At the PET-OMat-S (machine-learned potential) level, the titanium niobium silicide Ti3NbSi2 [Fmm2] shows a formation energy per atom of -0.68 eV/atom.
At the DFT-LDA level, Rb2Cu2Mn2Te3S [C2] (remark: not the ground state; doubtful: it includes the strain energy of another functional's geometry) shows a formation energy per atom of -0.35 eV/atom.
According to DFT (PBEsol), the copper zinc tin sulfide Cu2ZnSnS4 [Pmc2_1] has a formation energy per atom of -0.45 eV/atom. In experiments on Cu2ZnSnS4 (I-4), the formation enthalpy is -468 kJ/mol (at 298 K, by reaction calorimetry from simple sulphides).
At the PET-MAD-S 1.6+D3(BJ) (machine-learned potential) level, the hafnium titanium tin sulfide Hf2Ti2SnS10 [C2/m] shows a formation energy per atom of -1.50 eV/atom.
At the DFT-LDA level, Fe2BiSbO8 [Immm] (remark: not the ground state; doubtful: it includes the strain energy of another functional's geometry) shows a formation energy per atom of -1.37 eV/atom.
At the r2SCAN+D4 level, a two-dimensional structure of lithium thallium chloride LiTlCl4 [C2/m] (1-layer slab) shows a formation energy per atom of -1.29 eV/atom.
According to MACE-MPA-0 (machine-learned potential), intermetallic Hf10MoWCu4 [Cmmm] (remark: doubtful: it relaxed to a cell whose proportions differ from the given one's by over 8%) has a formation energy per atom of -0.03 eV/atom.
At the r2SCAN+rVV10 level, intermetallic YHfNi [P4/nmm] (remark: doubtful: it includes the strain energy of another functional's geometry) shows a formation energy per atom of -0.32 eV/atom.
According to SevenNet-l3i5 (machine-learned potential), the yttrium lutetium tungsten nitride Y3LuW4N12 [C2] has a formation energy per atom of -1.05 eV/atom.
According to r2SCAN+rVV10+SOC, intermetallic Ca2Pd3 [P4/mbm] (remark: doubtful: it includes the strain energy of another functional's geometry) has a formation energy per atom of -0.59 eV/atom.
According to DFT (PBEsol), intermetallic U2Ni2In [P4/mbm] has a formation energy per atom of 0.04 eV/atom.
According to DFT-LDA, Ag3PTe4 [Pmn2_1] (remark: doubtful: it includes the strain energy of another functional's geometry) has a formation energy per atom of 0.12 eV/atom.
At the PET-OMat-S (machine-learned potential) level, Y4Sb3Bi [Pm-3m] shows a formation energy per atom of -1.09 eV/atom.
At the MACE-MPA-0 (machine-learned potential) level, the zinc tantalum niobium nitride Zn2Ta3NbN8 [R-3m] shows a formation energy per atom of -0.79 eV/atom.
At the r2SCAN+rVV10 level, intermetallic Fe2Ir [C2/m] shows a formation energy per atom of -0.09 eV/atom.
At the HSE06 hybrid DFT level, Mo2WPt6Cu2Ni [Amm2] shows a formation energy per atom of -0.27 eV/atom.
According to PET-OMat-S (machine-learned potential), the barium cobalt germanide Ba2Co5Ge4 [C2/m] has a formation energy per atom of -0.30 eV/atom.
At the DFT-LDA level, SnPtS2Se2 [C2/m] (remark: doubtful: it relaxed to a cell whose proportions differ from the given one's by over 8%) shows a formation energy per atom of -0.47 eV/atom.
At the MACE-MPA-0 (machine-learned potential) level, the manganese iron carbide MnFe2C [P2_1/c] shows a formation energy per atom of -0.04 eV/atom.
According to r2SCAN+D3(BJ)-ATM, SrBiO2Br [P2_1/m] has a formation energy per atom of -2.20 eV/atom.
At the r2SCAN meta-GGA level, the tantalum platinum silicide TaPt2Si3 [Pmc2_1] shows a formation energy per atom of -0.63 eV/atom.
According to DFT (PBEsol), TiNb3C2P2 [P3m1] has a formation energy per atom of -0.98 eV/atom.
At the r2SCAN+D3(BJ) level, a two-dimensional structure of aluminum selenide Al2Se5 [C2/m] (1-layer slab) shows a formation energy per atom of -0.61 eV/atom.
According to r2SCAN meta-GGA, intermetallic V4CrMo4 [C2/m] (remark: doubtful: the reference from which the result counts may be unsound) has a formation energy per atom of -0.07 eV/atom.